formula & symmetry & lab value & functional & remark & net magnetization [μB per atom] \\
\hline
KFeSi3O8 & No. 143 & - & r²SCAN+U & - & 0.00 \\
LaInPo & P4/nmm & - & DFT (PBEsol) & - & 0.00 \\
Ba8Si2Te7 & P2/c & - & r²SCAN+rVV10 & - & 0.00 \\
EuMg7Ga8Al8O32 & No. 5 & - & DFT (r2SCAN) & the magnetic order is undecided & 0.12 \\
SbSe & R-3m & - & r²SCAN+D4 & - & 0.00 \\
Pb3O2(OH)2 & No. 114 & - & vdW-DF-cx & - & 0.00 \\
α-CoV2O6 & C2/m & saturation moment per atom 0.5 μB (powder, in a saturating field, 2 K, SQUID-VSM) & r²SCAN+U & - & 0.00 \\
ordered TlGaSe0.5S1.5 & No. 15 & - & DFT (r2SCAN) & - & 0.00 \\
ReRh & No. 57 & - & DFT (r2SCAN) & - & 0.00 \\
Ba8Bi8AtCl39 & No. 1 & - & HSEsol & - & 0.00 \\
Pt2GaGe & No. 11 & - & DFT (r2SCAN) & - & 0.00 \\
K2BeSiS4 & No. 5 & - & DFT (r2SCAN) & - & 0.00 \\
Ac2Sn2O7 & No. 227 & - & DFT (r2SCAN) & - & 0.00 \\
Pd4Bi & No. 166 & - & DFT (r2SCAN) & - & 0.00 \\
Ti3Mo4PtB8 & No. 47 & - & DFT (r2SCAN) & - & 0.00 \\
Ti17Ta3PtAu11C16 & No. 156 & - & DFT (r2SCAN) & - & 0.00 \\